Computed values

[r²SCAN] La2BiAlO6 (C2/m): hole effective mass m_h* harmonically averaged over directions = 1.976 m0
[PBEsol] trigonal Ga2AlBN4 (#156), pressure: 6 GPa: (V − V_0)/V_0 = -2.616 %
[GFN1-xTB (tight binding)] trigonal B2NAs (#164): average volume per atom = 10.1 Å3/atom
[PBEsol] Ga3PAs2 (Imm2), +3.38% shear strain between [010] and [100]: energy difference ΔE with respect to the unstrained lattice = 2.512 meV/atom, shear stress = 1.099 GPa
[PBE] trigonal TiO2 (#152), +0.5% [0001] uniaxial strain: calculated electronic band gap = 3.36 eV; vs lab value: TiO2 (TiO2(B)): band gap = 3.0 eV (n-type)
[r²SCAN] In4SeS3 (P3m1) (remark: doubtful: it includes the strain energy of another functional's geometry): formation energy from the elements = -0.71 eV atom⁻¹
[PBEsol] monoclinic ordered Nb0.25Ta0.75O2 (#12), same cell size and shape as NbV3O8 (remark: doubtful: the average over energy may be far from the value at the Fermi level itself, and can even change the other way): average DOS within approximately ±0.4 eV of the Fermi level = 0.421 states/eV per atom
[MACE-MPA-0+D3(BJ) (machine-learned potential)] rhombohedral ZnSiN2 (#160): formation energy from the elements = -0.64 eV atom⁻¹
[HSE06@PBE] tetragonal B3AlP4 (#115): calculated direct band gap = 1.325 eV
[PBEsol] Co2GeSi (P21), +2.4% uniaxial strain along [001]: calculated electronic band gap = 0.00 eV
[PBEsol] monoclinic ordered Ge2.5Si0.5N4 (#6), ε_biax = -3.6% in the (001) plane, all other strains zero: nearest-neighbor distance averaged over all atoms = 1.768 Å, shortest N–X distance (X in the first shell) = 1.709 Å, d_max from N to its first coordination shell = 1.840 Å
[LDA] tetragonal CaYAsS (#123): average DOS within approximately ±0.2 eV of the Fermi level = 0.042 states/eV per atom
[PBEsol] B1 LiH, -2% (001) biaxial strain: static dielectric constant κ = 13.7; vs lab value: unstrained LiH (Fm-3m): static permittivity = 12.9 (table mostly at 300 K)
[PBEsol] trigonal PbWS3Se (#156), same cell size and shape as SnWS3Se: average DOS within approximately ±0.2 eV of the Fermi level = 0.641 states/eV per atom
[GFN1-xTB (tight binding)] trigonal ordered Si0.5Ge0.5 (#156), -1.5% (11-20) biaxial strain (remark: doubtful: the gap is so narrow that the bands may be crossed or inverted): calculated direct band gap = 0.816 eV
[PBE] trigonal ordered Mg0.5Zn0.5O (#156), -2.25% [11-20] uniaxial strain: mean transverse strain ε_trans = 0.768 %
[GW (G0W0 from PBEsol)] orthorhombic ZrGeO4 (#65), same cell size and shape as TiGeO4: calculated direct band gap = 3.603 eV
[r²SCAN] tetragonal BaMnSb2 (#139), pressure: 8 GPa: average volume per atom = 26.7 Å3/atom; vs lab value: BaMnSb2 (I4/mmm) at ambient pressure: volume = 31.22 Å³/atom (diffraction)
[optB88-vdW] MnCoAl2 (P4/mmm), -2.4% biaxial strain in the (110) plane: average DOS within approximately ±0.2 eV of the Fermi level = 0.625 states/eV per atom, ⟨v_F⟩ = 3.291 10⁵ m/s, spin polarisation of the electronic states near the Fermi level = -57.64 %, largest single-site spin moment (m_max) = 1.463 μ_B
[revTPSS] tetragonal Fe2CoNi (#123): total magnetic moment per atom = 2.00 Bohr magnetons per atom
[PBE] YScGaN3 (Imm2), +3% biaxial strain in the (001) plane: calculated electronic band gap = 0.95 eV
[PBE] monoclinic IrPtGeSi (#6), -0.5% (010) biaxial strain: unit-cell parameter a = 5.541 Å, b-axis length = 3.656 Å, lattice parameter c = 6.142 Å, ρ = 13.03 g/cm^3, nearest-neighbor distance averaged over all atoms = 2.453 Å, shortest Ge–X distance (X in the first shell) = 2.474 Å
[PBEsol] hexagonal Ni2AsBr (#187): average DOS within approximately ±0.2 eV of the Fermi level = 0.691 states/eV per atom, ⟨v_F⟩ = 3.325 10⁵ m/s
[PET-OMat-S (machine-learned potential)] TiAl2 (Cmmm), +1.2% uniaxial strain along [100] (remark: without LO-TO splitting): top zone-centre optical mode = 345 cm-1